Calculated properties

- orthorhombic BaCu₂O₄ [Cmmm]: r2SCAN+U ΔH_f -1.43 eV atom⁻¹
- Zr4AsN4Br2 [R-3m]: r2SCAN+rVV10 ΔH_f -1.76 eV atom⁻¹
- MgFeAlO4 [Imma]: r2SCAN+U ΔH_f -2.69 eV atom⁻¹
- orthorhombic CsAg₂TaTe₄ [Ama2]: r2SCAN ΔH_f -0.56 eV atom⁻¹
- cubic Fe₃Al [Fm3̄m]: r2SCAN ΔH_f -0.14 eV atom⁻¹ [lab value: formation enthalpy = -78 kJ/mol (assessed experimental data)]
- monoclinic TiTaO₄ [Pc]: r2SCAN+U ΔH_f -3.21 eV atom⁻¹
- GeSi7C8 [Pmm2]: r2SCAN ΔH_f -0.21 eV atom⁻¹
- hexagonal Zr₃Nb₂Ge₃ [P6₃/mcm]: r2SCAN ΔH_f -0.81 eV atom⁻¹
- monoclinic GeSi₁₁C₁₂ [Pm]: r2SCAN ΔH_f -0.24 eV atom⁻¹
- tetragonal Mg₂Pb [P4₂/mnm]: HSE06 ΔH_f 0.06 eV atom⁻¹ [lab value: Mg2Pb (fluorite, Fm-3m): formation enthalpy = -52.7 kJ/mol (298 K)]
- rhombohedral Os₃IrSi₄ [R3]: r2SCAN ΔH_f -0.37 eV atom⁻¹
- triclinic CuPdPt₂O₇ [P1̄]: r2SCAN+U ΔH_f -0.64 eV atom⁻¹
- ZnIn2SiSb4 [I-42m]: HSE06+D3 ΔH_f -0.02 eV atom⁻¹
- monoclinic In₃Ir₅S₁₂ [C2/c], spin-restricted: r2SCAN+rVV10 ΔH_f -0.54 eV atom⁻¹
- tetragonal ScFeCo₄Al₂ [I4₁/amd]: PBEsol ΔH_f -0.41 eV atom⁻¹
- trigonal YSi₉O₂ [P3̄m1]: r2SCAN ΔH_f -0.97 eV atom⁻¹